crystal & space group & case & method & remark & result & observed \\
\hline
InSc$_{2}$N$_{3}$ & I4/mmm, no. 139 & (110) surface, thickness t = 9.2 Å & DFT (LDA) & - & E$_{vac}$ − E$_{VBM}$ 4.3 eV & - \\
Ga$_{2}$AlIn$_{3}$N$_{6}$ & Cm, no. 8 & - & DFT-PBE & - & average bond length from Ga to its 4 closest atoms 1.999 Å; average bond length from Al to its 4 closest atoms 1.932 Å & - \\
Ba$_{2}$PCl & R$\bar{3}$m, no. 166 & - & DFT (r2SCAN) & doubtful: it includes the strain energy of another functional's geometry & enthalpy of formation -1.9 eV per atom & - \\
PtRu$_{2}$ & Immm, no. 71 & (010) surface, thickness t = 9.6 Å & LDA+SOC & - & DOS near E$_{F}$ (about ±0.2 eV) 1.258 states/eV per atom & - \\
MgK$_{2}$H$_{2}$F$_{2}$ & I4/mmm, no. 139 & (001) surface, thickness t = 6.6 Å & DFT-PBEsol & - & surface formation energy 0.1 J/m2 & - \\
Zr2GeSi3 & C2 & - & DFT-PBEsol & - & theoretical electronic band gap 0.0 eV & - \\
Sn$_{2}$SSe & Pmn2$_{1}$, no. 31 & (100) surface, thickness t = 4.1 Å & DFT (LDA) & doubtful: it includes the strain energy of another functional's geometry & surface formation energy 0.4 J/m2 & - \\
Ti$_{2}$Hf$_{2}$C$_{3}$N & R$\bar{3}$m, no. 166 & (11$\bar{2}$0) surface, thickness t = 7.9 Å & DFT (LDA) & - & DOS near E$_{F}$ (about ±0.2 eV) 0.304 states/eV per atom & - \\
Ge & P43212 & (001) surface, 3.6 Å film, hydrogen-capped & DFT-PBE & doubtful: the cells may differ in a second way, such as a distortion that only some of them made, so their differences needn't come from the stated change & E$_{vac}$ − E$_{VBM}$ 5.8 eV & - \\
α-sodium aluminum dioxide & - & neutral V$_{Na}$, +1.2% biaxial epitaxial strain on (0001) (ordered-phase indexing), 28-atom simulation cell, elemental phases as reference & DFT-PBEsol & doubtful: it includes the strain energy of another functional's geometry & defect formation enthalpy ΔH$_{f}$ 3.8 eV & - \\
ZnCdTe$_{2}$ & P3m1, no. 156 & (11$\bar{2}$0) surface, thickness t = 6.8 Å & PBE+D3(BJ) & doubtful: it includes the strain energy of another functional's geometry & surface formation energy 0.4 J/m2 & - \\
Ti$_{2}$SO & Imm2, no. 44 & (010) surface, thickness t = 9.2 Å & DFT-PBE & doubtful: it includes the strain energy of another functional's geometry & surface formation energy 1.7 J/m2 & - \\
HgKSb & P6$_{3}$/mmc, no. 194 & neutral V$_{Hg}$, cell size N$_{atoms}$ = 24 & DFT-PBEsol & - & average nearest-neighbor outward relaxation at the defect site -0.107 Å; largest displacement of a host atom 0.107 Å & - \\
AlB$_{2}$P$_{2}$As & P3m1, no. 156 & (11$\bar{2}$0) surface, thickness t = 3.5 Å & PBE+D3(BJ) & - & theoretical electronic band gap 1.5 eV & - \\
RbKLa2Te4 & C2/m & - & PET-OMat-S (machine-learned potential) & without LO-TO splitting & top zone-centre optical mode 138 1/cm & - \\
hcp cobalt metal & - & - & DFT-PBE & - & DOS near E$_{F}$ (about ±0.2 eV) 0.884 states/eV per atom; average v$_{F}$ 3.350 10⁵ m/s; spin polarization ratio near the Fermi energy -64.74 %; maximum local spin moment 1.661 μ_B & ordered moment 1.71 μB (powder, for Co) \\
In4Br3Cl & Cm & - & HSE06@PBE & - & theoretical electronic band gap 1.5 eV & - \\
Cu$_{3}$NiCo$_{2}$ & P$\bar{3}$m1, no. 164 & Pd$_{Co}$, 12.5% Pd substitution & DFT-PBE & - & lattice constant a 2.534 Å; c lattice constant 12.56 Å; mean distance between the dopant and its 12 nearest neighbours 2.562 Å; volume change per atom 2.026 % & - \\
CoBa$_{2}$O$_{4}$ & Pnma, no. 62 & Pt$_{Co}$, substitution level 1/4 & r2SCAN+rVV10 & not the ground state; doubtful: the moment doesn't fit the electron count, so bands are partly filled on this k-mesh & net spin magnetization integrated over the cell 15.5 μ_B; maximum local spin moment 2.908 μ_B & - \\
θ-Al2Cu & I4/mcm & neutral H interstitial, 24-atom cell & PBE+D3 & - & DOS near E$_{F}$ (about ±0.4 eV) 0.315 states/eV per atom & - \\
elemental silicon & - & neutral F$_{i}$, 32-atom cell, μ$_{i}$ = μ$_{i}$(pure element) & LAK & doubtful: it includes the strain energy of another functional's geometry & defect formation enthalpy ΔH$_{f}$ -1.1 eV & - \\
GeSi$_{5}$ & Imm2, no. 44 & (010) surface, 17.4 Å slab, dangling bonds saturated with H & DFT-PBEsol & - & electron affinity 3.8 eV & - \\
CoSc$_{3}$C$_{4}$ & Immm, no. 71 & (010) surface, thickness t = 6.4 Å & PET-OMat-S (machine-learned potential) & - & surface formation energy 2.1 J/m2 & - \\
GeSiO4 & P21 & (001) surface, 14.3 Å film & PBEsol+D3(BJ) & - & theoretical lowest direct bandgap 2.579 eV & - \\